Simulation summary

| Formula | Symmetry | System | Functional | Remark | Result | observed |
|---|---|---|---|---|---|---|
| tetragonal scheelite BiVO4 | I41/a | (112) surface | r²SCAN | - | surface energy 0.52 J/m^2 | - |
| GdCo3GaB | P6/mmm | - | r²SCAN | - | site magnetic moment (max.) 7.21 μ_B; net magnetization 0.84 T; magnitude of the spin polarisation of the Fermi-level density of states 36 % | - |
| CrZrTe4 | #10 | - | r²SCAN+rVV10 | the magnetic order is undecided | site magnetic moment (max.) 3.03 μ_B; net magnetization 0.18 T; magnitude of the spin polarisation of the Fermi-level density of states 39 %; FM stabilisation energy against the most favourable competing order 3 meV per magnetic atom | - |
| TiCoSi | #62 | - | r²SCAN | - | degree of current spin polarization (negative when minority-spin dominated) -12 %; lowest Drude plasma frequency in any crystal direction 1.58 eV; ħω_p (largest principal component) 1.68 eV; ρλ product 33.4 10⁻¹⁶ Ω m²; ρλ along the best axis 31.6 10⁻¹⁶ Ω m²; ρλ along the worst axis 37.2 10⁻¹⁶ Ω m² | - |
| TiTa8 | I4/mmm | - | r²SCAN+rVV10 | - | shear modulus of elasticity 54 GPa; elastic modulus 149 GPa | - |
| PrMg2Au4 (110) | #139 | - | the study of adsorption in HSE06+D4 (starting from r²SCAN's structures) | - | OH adsorption energy (HSE06+D4) -1.19 eV; ΔE_O* (HSE06+D4) -0.08 eV; oxygen adsorption energy minus OH adsorption energy from HSE06 with the D4 dispersion correction 1.11 eV | - |
| HgAsO3 | P-31m | - | r²SCAN | - | bulk elastic modulus 103 GPa | - |
| SrWO4 | P21/c | - | r²SCAN+rVV10 | - | crystal density 6.37 g/cm^3; decomposition energy (negative if stable) 42 meV atom⁻¹; cohesive energy 6.50 eV per atom | SrWO4 (scheelite, I41/a): density 6.354 g/cm³ |
| Na2SiN2 | Ibam | - | r²SCAN | - | volume 12.3 A^3/atom | - |
| ScMgIn | #194 | - | r²SCAN | - | volume 22.1 A^3/atom | - |
| Pt7Sn8RuS8 | #1 | - | r²SCAN | - | shear modulus of elasticity 63 GPa; elastic modulus 160 GPa | - |
| Ti3MoRe2 | #65 | - | r²SCAN | - | formation enthalpy -0.28 eV per atom | - |
| ZnFeGe2O6 (110) | #15 | - | r²SCAN | - | workfunction 4.63 eV | - |
| NaNdTi2O6 | #26 | - | r²SCAN | 4f moments left out | net magnetization 0.00 Bohr magnetons per atom | - |
| CuAs2O6 | C2/m | (111) surface | r²SCAN+U | - | surface energy 0.88 J/m^2 | - |
| CsWCl6 | C2/c | - | r²SCAN | - | formation enthalpy -1.44 eV per atom | - |
| SrCaYBiO6 (001) | #2 | - | r²SCAN | may be polar | surface energy 1.19 J/m^2 | - |
| AgZnInTe3 | #20 | - | HSE06+D3 | - | net magnetization 0.00 Bohr magnetons per atom | - |
| BaMg2O3 | #71 | N in an interstitial position (N_i) | r²SCAN, against HSE06's band edges | - | donor ionization energy 3.12 eV; energy of the defect's acceptor level (E_VBM = 0) 3.12 eV; trap depth of the deepest defect level, relative to the nearest band edge 1.59 eV | - |
| lead sulphide (PbS) | #63 | S interstitial (S_i) | the study of a defect (r²SCAN+rVV10, against HSE06's band edges) | - | E_f(defect) at EF = (EV + EC)/2 for the most favorable chemical potentials 1.01 eV; midgap interstitial formation energy E_form relative to the elemental phase 1.01 eV | - |
| D022 titanium trialuminide | - | face: (1 1 2), rich: Al | r²SCAN | - | (112) surface energy γ for the lowest-energy termination at the aluminum-rich limit 1.20 J/m^2; Φ of the (112) surface (lowest-energy termination, Al-rich limit) 4.07 eV | - |
| ordered GaSb0.75As0.25 (101) | #121 | - | r²SCAN+rVV10 | - | surface energy 0.84 J/m^2 | - |
| lead orthovanadate (Pb3V2O8) | #14 | - | r²SCAN | - | formation enthalpy -2.08 eV per atom | formation enthalpy -2374 kJ/mol (298 K) |
| ordered GeSe0.875S0.125 (001) | #2 | - | the study of adsorption in HSE06 (starting from r²SCAN+rVV10's structures) | - | energy of adsorption of CO from the Heyd–Scuseria–Ernzerhof (HSE06) functional -0.01 eV | - |
| chalcopyrite cadmium silicon arsenide | - | - | r²SCAN+D4 | - | shear modulus of elasticity 35 GPa; elastic modulus 90 GPa | - |
| Li3Cu2O4 (201) | #12 | - | r²SCAN | - | surface energy 0.47 J/m^2 | - |
| Bi6MoO12 | #1 | - | HSE06 | - | theoretical Eg 2.69 eV | - |
| CuMg2AlTe4 | Pmn21 | - | HSE06 | - | theoretical Eg 2.56 eV | - |
| TcFe8 (113) | #69 | - | r²SCAN | - | workfunction 4.26 eV | - |
| cubic antiperovskite Ca3PbN | - | - | r²SCAN | - | shear modulus of elasticity 40 GPa; elastic modulus 96 GPa | - |
| Mn2Al3Si2 (001) | #8 | - | r²SCAN | - | E_ads(H) from r2SCAN -0.70 eV; E_ads(N) from r2SCAN -2.17 eV; r²SCAN adsorption energy difference ΔE_H* − ΔE_N* 1.47 eV | - |
| ordered Cd0.2Zn0.8Se | #82 | - | HSE06 | - | theoretical Eg (direct) 2.24 eV; theoretical fundamental gap including spin–orbit effects 2.10 eV | Cd0.2Zn0.8Se (alloy, zincblende, F-43m): band gap 2.37 eV (film, 300 K, spectroscopic ellipsometry) |